DFT results

* C8H6N2O2Te4 [No. 2]: r²SCAN+D3(BJ) density ρ 3.496 g cm⁻³, nearest-neighbor distance averaged over all atoms 1.365 angstrom, lattice parameter a 4.239 angstrom, b lattice parameter 6.834 angstrom, cell parameter along the c axis 11.50 angstrom, average distance from the Te site to the atoms in its nearest-neighbour shell 2.059 angstrom
* L12-ordered Au3Cu, under biaxial strain of +2% in the (110) plane: r²SCAN density ρ 16.53 g cm⁻³, nearest-neighbor distance averaged over all atoms 2.774 angstrom, shortest Cu–neighbor distance in the first coordination shell 2.774 angstrom, maximum first-shell Cu–neighbour separation r_max 2.895 angstrom, perpendicular strain ε_⊥ along the (110) normal -2.237 %
* BaHOI [P63mc]: LAK electron band mass 0.38 m₀
* Ba3Ta2CrO9 [No. 164]: r²SCAN-L density of electronic states g(E) within roughly 0.4 eV on either side of the Fermi level 0.148 states/eV per atom, spin polarization near the Fermi level -71.83 %, largest single-site spin moment (m_max) 2.365 μ_B
* WCr2PtN [P4/mmm]: HSE formation energy from the elements -0.27 eV/atom
* SnTeS4 [No. 2]: GW (G₀W₀@r²SCAN) calculated bandgap 1.27 eV
* Pt8Al [I4/mmm], -3% uniaxial strain along [001]: GGA-PBEsol density of electronic states g(E) within roughly 0.2 eV on either side of the Fermi level 0.917 states/eV per atom, strain-induced change in total energy 5.955 meV atom⁻¹, longitudinal stress in uniaxial tension (+) or compression (−) -4.086 GPa
* Li2Al2Se3Te [No. 6], at the lattice parameters of In2Al2Se3Te: r²SCAN+D3(BJ) calculated bandgap 1.61 eV
* ordered Sn0.2Si0.8C [No. 156]: r²SCAN polycrystalline shear wave velocity 6.210 km s⁻¹, elastic Debye temperature θ_D 904.7 K
* CrBrI2 [No. 40]: r²SCAN+rVV10 (remark: not the ground state) formation energy from the elements -1.02 eV/atom
* TiVO4 [I-4m2]: GGA-PBEsol formation energy from the elements -2.69 eV/atom
* Zr2IrNi3Si4 [No. 115]: PET-OMat-S (machine-learned potential) isotropic shear modulus μ (Hill approximation) 72.71 GPa, modulus of elasticity (Hill average) 191.7 GPa, elastic stiffness c11 251.9 GPa, elastic stiffness c12 117.2 GPa, elastic stiffness c13 150.8 GPa, elastic stiffness c33 241.6 GPa
* Co4Au5 [No. 139]: r²SCAN (remark: doubtful: it includes the strain energy of another functional's geometry) formation energy from the elements 0.20 eV/atom
* HfZrTaSe6 [No. 146]: optB88-vdW mean atomic volume 24.9 Å^3/atom
* Sr2RuAgZn6 [C2/m]: r²SCAN mean atomic volume 22.0 Å^3/atom
* In6N5As [No. 157], uniaxially strained by -2.4% along [11-20]: r²SCAN lattice parameter a 6.365 angstrom, cell parameter along the c axis 5.965 angstrom, density ρ 6.733 g cm⁻³, nearest-neighbor distance averaged over all atoms 2.194 angstrom, shortest As–neighbor distance in the first coordination shell 2.553 angstrom, maximum first-shell As–neighbour separation r_max 2.603 angstrom
* Cd2Zn4Se3Te3 [No. 156]: PET-OMat-S (machine-learned potential) bulk modulus 44 GPa
* Sb4MnSe8 [R-3m], +1.6% biaxial strain in the (0001) plane: GGA-PBEsol lattice parameter a 7.908 angstrom, cell parameter along the c axis 18.24 angstrom, density ρ 5.918 g cm⁻³, nearest-neighbor distance averaged over all atoms 2.704 angstrom, shortest Sb–neighbor distance in the first coordination shell 2.815 angstrom, maximum first-shell Sb–neighbour separation r_max 2.894 angstrom
* C10H4Br2N4S4 [No. 14], at 3 GPa: r²SCAN+D4 mean atomic volume 13.0 Å^3/atom; vs measured: C10H4Br2N4S4 (P21/c) at ambient pressure: volume = 15.41 Å³/atom (296 K, diffraction)
* digallium pentatelluride [No. 87]: DFT-LDA directionally averaged hole effective mass (harmonic mean) 0.436 m₀
* Ba2CoLiN [No. 123]: HSE frequency of the lowest Γ-point optical mode (negative values denote imaginary frequencies) 30.33 cm⁻¹
* Nb3Mo2VC2N4 [No. 8]: MACE-MPA-0 (machine-learned potential) mean atomic volume 10.5 Å^3/atom
* Ti5CrMn6 [No. 71], at 10 GPa: GGA-PBEsol mean atomic volume 11.8 Å^3/atom
* FeSnPb [No. 46], spin-unpolarized: HISS calculated bandgap 0.00 eV